DFT results

SCAN run on Ba2CaMoO6 (Fm-3m) (remark: doubtful) finished: directionally averaged hole effective mass (harmonic mean) = 1.862 mₑ
r²SCAN run on Hf2Ti2S4TeSe3, two-dimensional (2D) nanosheet, +1.5% uniaxial strain along the shortest lattice vector finished: in-plane lateral strain = -0.330 %
Stillinger-Weber (force field) run on CdHgZn3Te5 (Cm, no. 8) finished: GH = 18.77 GPa, E_VRH = 49.85 GPa, νH = 0.328, aggregate compressional wave velocity VP = 3.424 km/s, speed of sound (shear waves, polycrystal) = 1.732 km/s, θD^el = 185.1 K
PBEsol run on Cs2S3 (Cmc21), -2% biaxial strain in the (010) plane finished: calculated energy gap = 1.32 eV
r²SCAN+D3(BJ) run on WSeTe (P-6m2), +0.75% biaxial strain in the (0001) plane finished: directionally averaged hole effective mass (harmonic mean) = 0.611 mₑ, elastic strain energy = 1.665 meV per atom, mean in-plane stress σ∥ (positive = tensile) = 1.494 GPa
GFN1-xTB (tight binding) run on GeSi11 (Pmm2), +3% uniaxial strain along [010], other dimensions held finished: minimum optical phonon frequency ω_min at the Γ point (imaginary modes negative) = 81.69 cm^-1
PBE run on GaTaCl8 (P2, no. 3) (remark: doubtful) finished: electron effective mass m* = 4.15 mₑ
PBEsol run on rock-salt ZrN (Fm-3m), -2.4% uniaxial strain along [110], other dimensions held finished: minimum optical phonon frequency ω_min at the Γ point (imaginary modes negative) = 500.1 cm^-1
PBE+D3(BJ) run on AlB7N6As2 (Pm, no. 6), cell parameters taken from AlB7N6P2 finished: mean NN distance = 1.607 Å, As-site bond distance averaged over the first neighbor shell = 2.492 Å
optB88-vdW run on Nb3WO8 (Cmmm) finished: D(E) averaged from about 0.4 eV below to about 0.4 eV above EF = 0.458 states/eV per atom
PBE+D3(BJ) run on ordered AlSe0.5S0.5 (P-6m2, no. 187) finished: elastic modulus C13 = 9.54 GPa, elastic modulus C33 = 36.18 GPa, elastic modulus C44 = 9.14 GPa
PBEsol run on Na4RuIrO6 (C2, no. 5), +1.5% strain applied along the [100] axis finished: net magnetization = 0.25 Bohr magnetons per atom
HSE06@PBE run on LuYAl2O6 (P4/mmm, no. 123) finished: calculated minimum direct energy gap = 5.510 eV
SevenNet-0 (machine-learned potential) run on PbLaScO4 (I4mm), +1.5% uniaxial strain along [001] finished: mean atomic volume = 15.3 Å³/atom
HSE06@PBE run on ordered GaTe0.5S0.5 (Ima2, no. 46), ε_biax = +1.5% in the (001) plane finished: calculated energy gap = 0.61 eV
PBEsol run on Ruddlesden–Popper Li2SrNb2O7 (I4/mmm, no. 139) finished: mean atomic volume = 11.7 Å³/atom; vs experiment: volume 11.76 Å³/atom (diffraction)
GW (G0W0@PBEsol) run on O3-type NaCoO2, +3% strain applied along the [1-100] axis finished: calculated minimum direct energy gap = 1.663 eV
r²SCAN run on MgTiO3 (P4mm, no. 99) (remark: doubtful) finished: electron effective mass m* = 1.05 mₑ
PBE+D3(BJ) run on WMoS2Se2 (P-6m2, no. 187), ε_biax = +3.6% in the (0001) plane finished: minimum optical phonon frequency ω_min at the Γ point (imaginary modes negative) = 29.46 cm^-1
PBE run on SmSbTe (P4/nmm), +3% biaxial strain in the (110) plane, other dimensions held finished: net magnetization = 1.82 Bohr magnetons per atom
PBEsol run on Y2GaAlO6 (P-6m2, no. 187) finished: compression modulus = 179 GPa
GLLB-SC run on NaN3 (C2/m), at 3 GPa finished: directionally averaged hole effective mass (harmonic mean) = 1.978 mₑ
PBEsol run on B2 AlNi (Pm-3m, no. 221), cell parameters taken from AlCu finished: mean NN distance = 2.564 Å, ⟨d⟩ from the Ni site to its 8 NNs = 2.564 Å
PBE run on 4H-Ag finished: compression modulus = 93 GPa; vs experiment: Ag (Fm-3m): bulk modulus 100.7 GPa (300 K)